Computed values

According to DFT (r2SCAN), MgZn3SeTe3 in R3m has a length of lattice vector a of 4.303 Å, a unit-cell edge length c of 42.06 Å, a ρ of 5.038 g cm⁻³ and an average distance from each atom to its closest neighbor of 2.592 Å.

At the DFT (r2SCAN) level, CaMgSbH in P4/nmm (remark: without LO-TO splitting) shows a highest phonon wavenumber at q = 0 (without LO–TO splitting) of 811 cm^-1.

According to DFT (r2SCAN), CaPdAuGa2 in I-4m2 has a ΔEf of -0.66 eV per atom.

At the PBE0 level, YGaAl3N5 in Imm2 (+0.5% biaxial strain parallel to (100)) shows a computed Eg^dir of 3.985 eV.

At the hybrid DFT (HSE06) level, NaZr2PTe2 in R-3m (lattice fixed to that of NaZr2AsTe2) shows a DOS near EF (about ±0.2 eV) of 0.216 states/eV per atom.

According to DFT (r2SCAN), NiSnF6 in R-3 has an atomic volume of 12.9 Å3/atom. Experiment gives it a volume of 13.18 Å³/atom (diffraction).

At the HSE06+D3(BJ) level, PdO2 (palladium(IV) oxide) in P6_3mc (+1.5% (0001) biaxial strain, out-of-plane dimension fixed) shows a computed E_gap of 2.47 eV.

At the r2SCAN+D3(BJ) level, TiMoS3Se in P3m1 ([11-20] axis strained uniaxially by +0.75%) shows an atomic volume of 19.2 Å3/atom.